Q: What does DFT-r2SCAN give for monoclinic MnAlGe (Cm)?
A: The mean interband ε″ (800–2500 nm) is 34.

Q: What does DFT-r2SCAN give for tetragonal Cu2AlBSe4 (I-4)?
A: The elastic constant C11 is 117 GPa, the elastic constant C12 is 61.9 GPa, the elastic constant C13 is 67.0 GPa, the elastic constant C33 is 121 GPa, the elastic constant C44 is 52.7 GPa and the elastic constant C66 is 52.9 GPa.

Task: estimate the DFT-r2SCAN result for orthorhombic Ni2Rh (Immm).
Answer: m(Ni) 0.92 Bohr magnetons and m(Rh) 0.93 Bohr magnetons

Task: estimate the r²SCAN shifted to the HSE06 gap result for AuScS2 (C2/c).
Answer: n(0) 2.72, high-frequency relative permittivity 7.38, index of refraction at 589 nm 3.04, long-wavelength refractive-index anisotropy 0.272, refractive-index anisotropy at 589 nm 0.354 and lowest photon energy with direct absorption coefficient α_dir ≥ 1 μm⁻¹ 2.55 eV

Q: What does DFT-r2SCAN give for Sc6Pt2S (P21/c)?
A: The ρλ product along the least favorable axis is 42.3 ×10⁻¹⁶ Ω m² and the spin polarization of the current is -17 %.

Task: estimate the r²SCAN shifted to the HSE06 gap result for triclinic K2Mo2O7 (P-1).
Answer: n(0) 1.92, high-frequency relative permittivity 3.69, index of refraction at 589 nm 1.97, long-wavelength refractive-index anisotropy 0.114, refractive-index anisotropy at 589 nm 0.130 and Abbe's number 27

Q: What does DFT-HSE06 give for monoclinic KAlGe2O6 (C2/c)?
A: The calculated minimum direct energy gap is 5.36 eV and the calculated fundamental gap including spin–orbit effects is 5.30 eV.

Task: estimate the DFT-r2SCAN result for tetragonal Sr5Si3 (I4/mcm).
Answer: volume-normalised absorption cross-section of a small spherical particle in water over 400–700 nm 14 μm²/μm³ and volume-normalised absorption cross-section of a small spherical particle in water over 700–1350 nm 3.9 μm²/μm³

Task: estimate the r²SCAN+rVV10 result for orthorhombic Tl2Cu2GeTe4 (Fmm2).
Answer: mean atomic volume 27.2 Å3/atom

Q: What does DFT-r2SCAN give for colusite Cu13Ge3WS16?
A: The mean atomic volume is 17.9 Å3/atom.
In experiments on Cu13Ge3WS16 (P-43n), the volume is 18.10 Å³/atom (293 K, diffraction).

Task: estimate the DFT-r2SCAN result for cubic Au7As (Fm-3m).
Answer: spectral reflectance R(λ) at 450 nm 61 %, spectral reflectance R(λ) at 550 nm 66 %, spectral reflectance R(λ) at 633 nm 72 % and spectral reflectance R(λ) at 650 nm 72 %

Q: What does DFT-r2SCAN give for tetragonal La2Pd3CuGe4 (P-4m2)?
A: The average net Bader charge per La atom is 1.60 e, the average net Bader charge per Pd atom is -0.80 e, the average net Bader charge per Cu atom is -0.16 e and the average net Bader charge per Ge atom is -0.16 e.

Q: What does DFT-r2SCAN give for FeIrAs4 (P2/m)?
A: The relative change in magnetic moment per unit volumetric strain, (dM/M)/(dV/V) is 2.50 and the bulk modulus of elasticity is 141 GPa.

Task: estimate the r²SCAN+rVV10 result for monoclinic CsSnH (P2_1/m).
Answer: E_f -0.31 eV/atom

Q: What does DFT-r2SCAN give for orthorhombic PdSe2 (Pbcn)?
A: The volume-normalised absorption cross-section of a small spherical particle in water over 400–700 nm is 25 μm²/μm³ and the volume-normalised absorption cross-section of a small spherical particle in water over 700–1350 nm is 6.3 μm²/μm³.

Q: What does DFT-r2SCAN give for orthorhombic CaNiGa (Pnma)?
A: The nickel 3d occupation number per atom is 9.0, the mean energy of the filled nickel 3d states measured from the Fermi level is -1.64 eV, the gallium 4s occupation number per atom is 1.5, the mean energy of the filled gallium 4s states measured from the Fermi level is -6.38 eV, the gallium 4p occupation number per atom is 2.8 and the mean energy of the filled gallium 4p states measured from the Fermi level is -2.20 eV.

Q: What does DFT-r2SCAN give for Sc4AsSeS2 (P2/m)?
A: The elastic constant C46 is 24.7 GPa.

Q: What does DFT-r2SCAN give for tetragonal Ti2NiPt2CuAl2 (P-4m2)?
A: The nearest-neighbour bond length d(Ti–Ni) is 2.62 Å, the nearest-neighbour bond length d(Ti–Pt) is 2.62 Å, the nearest-neighbour bond length d(Ni–Al) is 2.63 Å, the nearest-neighbour bond length d(Pt–Al) is 2.63 Å and the nearest-neighbour bond length d(Cu–Al) is 2.64 Å.

Task: estimate the r²SCAN+rVV10 result for monoclinic C17H18Br2N2O (C2/c).
Answer: density of states effective mass for electrons 2.8 m_e, effective conduction band density of states (300 K) 1.2e+20 per cm³, gap to the next-higher conduction band 0.00 eV, mh* 7.0 m_e, density of states effective mass of holes 9.2 m_e and NV (300 K) 7e+20 per cm³

Task: estimate the r²SCAN shifted to the HSE06 gap result for orthorhombic Mg6Sn2Si (Immm).
Answer: refractive index n along [100] at λ = 589 nm 5.48, refractive index for 589 nm light polarised parallel to the b-axis 5.52 and c-axis refractive index at 589 nm 5.55

Q: What does r²SCAN+rVV10 give for Ni(IO3)2·2H2O (Pbca)?
A: The elastic constant C11 is 35.3 GPa, the elastic constant C12 is 21.3 GPa, the elastic constant C13 is 17.3 GPa, the elastic constant C22 is 55.5 GPa, the elastic constant C23 is 22.2 GPa and the elastic constant C33 is 54.3 GPa.

Q: What does DFT-r2SCAN give for monoclinic Ca2Ag3TaO6 (C2/m)?
A: The hole effective mass along the b axis is 1.9 m_e, the hole mass 8° off the bc-plane normal is 2.2 m_e and the valence-band hole effective mass at an angle of 8° to c is 5.5 m_e.

Q: What does DFT-r2SCAN give for hexagonal Zr3NiRhIrAl3 (P-6)?
A: The ρλ product along the least favorable axis is 58.1 ×10⁻¹⁶ Ω m².

Q: What does DFT-r2SCAN give for tetragonal Zr2Pd2AlSb (I-42d)?
A: The calculated minimum direct energy gap is 0.69 eV and the calculated fundamental gap including spin–orbit effects is 0.66 eV.